DFT-PBEsol gives Co1 Fe1 Ta2 Zr2 (space group P42_12) a calculated band gap of 0.00 eV.
hybrid DFT (HSE06) gives Mg3P2 (space group C2/m) a calculated band gap of 2.04 eV. Experiment gives Mg3P2 (Ia-3) a band gap of 1.6 eV (approximate value).
hybrid DFT (HSE06) predicts that La4 O10 Pb1 Sn1 (space group P2/m) (+1.5% strain applied along the [010] axis) has a calculated band gap of 2.70 eV.
hybrid DFT (HSE06) gives InGaZnO4 (space group R3m) (+1.5% biaxial strain in the (10-10) plane) a calculated band gap of 2.86 eV. Experiment gives unstrained InGaZnO4 (R-3m) a band gap of 3.27 eV (powder, optical gap).